DFT results

W in Im-3m by PBE → single-crystal elastic constant C44 145.3 GPa, ν (Hill average) 0.290, aggregate compressional wave velocity VP 5.159 km s⁻¹, transverse acoustic velocity vT in polycrystalline form 2.807 km s⁻¹, Debye temperature derived from elastic moduli 369.1 K [experiment: C44 = 157 GPa (single crystal, 298 K), Poisson's ratio = 0.28 (polycrystal, 295 K), longitudinal speed of sound = 5320 m/s (293 K), transverse speed of sound = 2.909 km/s (cubic, 0 K), Debye temperature = 400 K (calorimetric, low-temperature limit)]
Li2Mg2NP in #160 by SevenNet-0 (machine-learned potential) → single-crystal elastic constant C44 59.18 GPa
FePt2Ni in #156 by EAM (force field) → single-crystal elastic constant C44 54.54 GPa, ν (Hill average) 0.375, aggregate compressional wave velocity VP 4.077 km s⁻¹, transverse acoustic velocity vT in polycrystalline form 1.821 km s⁻¹, Debye temperature derived from elastic moduli 260.7 K
InGaSe2 in #160 by MACE-MPA-0+D3(BJ) (machine-learned potential) → single-crystal elastic constant C44 13.87 GPa, ν (Hill average) 0.255
rock-salt TiN in #225 by r2SCAN → single-crystal elastic constant C44 176.4 GPa [experiment: C44 = 163 GPa (cubic)]
SrMg2Bi2 in P-3m1, on the lattice of CaMg2Bi2 by SevenNet-l3i5 (machine-learned potential) → single-crystal elastic constant C44 18.05 GPa, ν (Hill average) 0.352, aggregate compressional wave velocity VP 3.324 km s⁻¹, transverse acoustic velocity vT in polycrystalline form 1.588 km s⁻¹, Debye temperature derived from elastic moduli 169.6 K
PbMgSSe in #123 by PET-OMat-S (machine-learned potential) → single-crystal elastic constant C44 22.17 GPa
Cd2STe in R3m by MACE-MPA-0 (machine-learned potential) → single-crystal elastic constant C44 11.88 GPa, ν (Hill average) 0.347, aggregate compressional wave velocity VP 3.381 km s⁻¹, transverse acoustic velocity vT in polycrystalline form 1.638 km s⁻¹, Debye temperature derived from elastic moduli 173.9 K
Mn3NiN in P4/mmm by PET-OMat-S (machine-learned potential) → single-crystal elastic constant C44 57.35 GPa, ν (Hill average) 0.299, aggregate compressional wave velocity VP 5.813 km s⁻¹, transverse acoustic velocity vT in polycrystalline form 3.112 km s⁻¹, Debye temperature derived from elastic moduli 463.5 K
wurtzite CdO by LDA → single-crystal elastic constant C44 19.28 GPa, ν (Hill average) 0.434, aggregate compressional wave velocity VP 4.299 km s⁻¹, transverse acoustic velocity vT in polycrystalline form 1.471 km s⁻¹, Debye temperature derived from elastic moduli 199.0 K [experiment: CdO (NaCl structure, Fm-3m): Debye temperature = 255 K (diffraction, divalent-ion scattering factors, X-ray Debye-Waller factors)]
ZrN in #225, using the TiN cell parameters by PBE → single-crystal elastic constant C44 124.5 GPa, ν (Hill average) 0.329, aggregate compressional wave velocity VP 10.20 km s⁻¹, transverse acoustic velocity vT in polycrystalline form 5.151 km s⁻¹, Debye temperature derived from elastic moduli 808.8 K [experiment: unstrained ZrN (B1, Fm-3m): Debye temperature = 515 K (calorimetric, computed per mole of metal atoms only, low-temperature specific heat)]
Bi2S3 in #166 by PET-OMat-S+D3(BJ) (machine-learned potential) → single-crystal elastic constant C44 17.52 GPa, ν (Hill average) 0.273
YScAlN3 in #156 by PET-MAD-S 1.6 (machine-learned potential) → single-crystal elastic constant C44 129.4 GPa, ν (Hill average) 0.235, aggregate compressional wave velocity VP 8.426 km s⁻¹, transverse acoustic velocity vT in polycrystalline form 4.962 km s⁻¹, Debye temperature derived from elastic moduli 728.1 K
PbSb2O6-type NiSb2O6 by PBEsol → single-crystal elastic constant C44 59.24 GPa, maximum atom-resolved spin moment 1.608 Bohr magnetons, ν (Hill average) 0.298, aggregate compressional wave velocity VP 6.065 km s⁻¹, transverse acoustic velocity vT in polycrystalline form 3.251 km s⁻¹, Debye temperature derived from elastic moduli 481.4 K [experiment: NiSb2O6 (P42/mnm): ordered moment = 1.6 μB (for Ni, 1.5 K, neutron powder diffraction)]
Ag9InSn2 in P-6m2 by PET-OMat-S (machine-learned potential) → single-crystal elastic constant C44 10.00 GPa
face-centered cubic Rh by PBE → single-crystal elastic constant C44 185.9 GPa, ν (Hill average) 0.253, aggregate compressional wave velocity VP 6.180 km s⁻¹, transverse acoustic velocity vT in polycrystalline form 3.556 km s⁻¹, Debye temperature derived from elastic moduli 486.9 K [experiment: C44 = 184 GPa (single crystal), Poisson's ratio = 0.26 (fcc), longitudinal speed of sound = 6190 m/s, transverse speed of sound = 3470 m/s, Debye temperature = 480 K (fcc)]
Li2BaTa2O7 in I4/mmm by MACE-MPA-0+D3(BJ) (machine-learned potential) → single-crystal elastic constant C44 82.15 GPa, ν (Hill average) 0.250, aggregate compressional wave velocity VP 5.354 km s⁻¹, transverse acoustic velocity vT in polycrystalline form 3.090 km s⁻¹, Debye temperature derived from elastic moduli 442.4 K
CoCuNi in #156 by MACE-MPA-0 (machine-learned potential) → single-crystal elastic constant C44 67.70 GPa, ν (Hill average) 0.299, aggregate compressional wave velocity VP 5.595 km s⁻¹, transverse acoustic velocity vT in polycrystalline form 2.998 km s⁻¹, Debye temperature derived from elastic moduli 444.7 K
fcc Ca by PBE → single-crystal elastic constant C44 14.55 GPa, ν (Hill average) 0.293, aggregate compressional wave velocity VP 4.264 km s⁻¹, transverse acoustic velocity vT in polycrystalline form 2.308 km s⁻¹, Debye temperature derived from elastic moduli 220.4 K [experiment: C44 = 16.3 GPa (fcc, single crystal, 295 K), Poisson's ratio = 0.31 (348 K), longitudinal speed of sound = 4180 m/s (α (Cu type, fcc)), transverse speed of sound = 2210 m/s (fcc (A1), 348 K), Debye temperature = 230 K (fcc, 298 K, calorimetric)]
PtRhCu2 in R3m by SevenNet-l3i5 (machine-learned potential) → single-crystal elastic constant C44 49.40 GPa, ν (Hill average) 0.359, aggregate compressional wave velocity VP 4.621 km s⁻¹, transverse acoustic velocity vT in polycrystalline form 2.167 km s⁻¹, Debye temperature derived from elastic moduli 303.8 K
Ca3Zn2O5 in #166 by rigid-ion Morse (force field) → single-crystal elastic constant C44 82.67 GPa
Co2PtNi2 in #166 by PET-OMat-S (machine-learned potential) → single-crystal elastic constant C44 83.69 GPa
Sr5Cd4Al in P4/mmm by SevenNet-l3i5 (machine-learned potential) → single-crystal elastic constant C44 16.43 GPa
TaAs in #109 by PBE → single-crystal elastic constant C44 91.08 GPa, ν (Hill average) 0.273, aggregate compressional wave velocity VP 5.006 km s⁻¹, transverse acoustic velocity vT in polycrystalline form 2.797 km s⁻¹, Debye temperature derived from elastic moduli 356.2 K